Simulation summary

MnN2S2 (space group #2); r²SCAN+rVV10; shear modulus μ: 12.3 GPa; elastic modulus: 30.7 GPa; Poisson ratio: 0.25; ρ: 2.63 g/cm3; bulk modulus: 13.2 GPa; universal elastic anisotropy index: 15
Bi2MnCrO6 (space group P1); r²SCAN+U; shear modulus μ: 62.6 GPa; elastic modulus: 159 GPa; Poisson ratio: 0.27; ρ: 8.37 g/cm3; bulk modulus: 108 GPa; universal elastic anisotropy index: 0.51
AuTe2Cl (space group #63); r²SCAN+rVV10; shear modulus μ: 19.5 GPa; elastic modulus: 51.1 GPa; Poisson ratio: 0.31; ρ: 7.59 g/cm3; bulk modulus: 41.1 GPa; universal elastic anisotropy index: 3.2
benitoite-type BaTiSi3O9; r²SCAN; shear modulus μ: 61.6 GPa; elastic modulus: 158 GPa; Poisson ratio: 0.28; ρ: 3.66 g/cm3; bulk modulus: 120 GPa; universal elastic anisotropy index: 0.03 [measured: density 3.64 g/cm³ (benitoite), bulk modulus 117.9 GPa (benitoite, low-pressure hexagonal, single crystal, single-crystal X-ray diffraction compression)]
Mg3Ga4Al (space group #51); r²SCAN; shear modulus μ: 15.7 GPa; elastic modulus: 43.1 GPa; Poisson ratio: 0.37; ρ: 4.35 g/cm3; bulk modulus: 56.5 GPa; universal elastic anisotropy index: 0.14
Mg3Rh2Ga2 (space group #166); r²SCAN; shear modulus μ: 37.2 GPa; elastic modulus: 98.2 GPa; Poisson ratio: 0.32; ρ: 6.08 g/cm3; bulk modulus: 83.4 GPa; universal elastic anisotropy index: 2.1
Rb2ZrF6 (rubidium hexafluorozirconate) (space group #164); r²SCAN; shear modulus μ: 14.9 GPa; elastic modulus: 38.0 GPa; Poisson ratio: 0.27; ρ: 4.04 g/cm3; bulk modulus: 27.9 GPa; universal elastic anisotropy index: 0.13
Sr3Sb4 (space group #43); r²SCAN+rVV10; shear modulus μ: 19.6 GPa; elastic modulus: 49.3 GPa; Poisson ratio: 0.26; ρ: 5.15 g/cm3; bulk modulus: 34.2 GPa; universal elastic anisotropy index: 0.16
C8H13CdCl2N5O4 (space group P-1); r²SCAN+rVV10; shear modulus μ: 7.7 GPa; elastic modulus: 20.8 GPa; Poisson ratio: 0.34; ρ: 2.15 g/cm3; bulk modulus: 20.9 GPa; universal elastic anisotropy index: 1.4
Ag2MnSiSe4 (space group #121); r²SCAN+rVV10; shear modulus μ: 13.1 GPa; elastic modulus: 36.5 GPa; Poisson ratio: 0.40; ρ: 5.22 g/cm3; bulk modulus: 58.2 GPa; universal elastic anisotropy index: 0.51
C6H15AgF6N3P (space group P-1); r²SCAN+rVV10; shear modulus μ: 7.5 GPa; elastic modulus: 20.0 GPa; Poisson ratio: 0.33; ρ: 2.34 g/cm3; bulk modulus: 18.3 GPa; universal elastic anisotropy index: 0.45
NH4CH2NS2 (ammonium dithiocarbamate) (space group #29); r²SCAN+rVV10; shear modulus μ: 8.2 GPa; elastic modulus: 21.1 GPa; Poisson ratio: 0.28; ρ: 1.55 g/cm3; bulk modulus: 15.8 GPa; universal elastic anisotropy index: 0.29
CsCo2Se2 (space group I4/mmm); r²SCAN; shear modulus μ: 26.5 GPa; elastic modulus: 65.1 GPa; Poisson ratio: 0.23; ρ: 5.81 g/cm3; bulk modulus: 39.2 GPa; universal elastic anisotropy index: 0.10
CrHfN2 (space group #141); r²SCAN; shear modulus μ: 159 GPa; elastic modulus: 390 GPa; Poisson ratio: 0.23; ρ: 10.2 g/cm3; bulk modulus: 237 GPa; universal elastic anisotropy index: 0.15
CeAsO3 (space group #14); r²SCAN+U; shear modulus μ: 40.2 GPa; elastic modulus: 106 GPa; Poisson ratio: 0.31; ρ: 6.08 g/cm3; bulk modulus: 92.2 GPa; universal elastic anisotropy index: 0.79
Sc4Ag2GaAl (space group #166); r²SCAN; shear modulus μ: 41.9 GPa; elastic modulus: 108 GPa; Poisson ratio: 0.29; ρ: 5.19 g/cm3; bulk modulus: 87.0 GPa; universal elastic anisotropy index: 0.75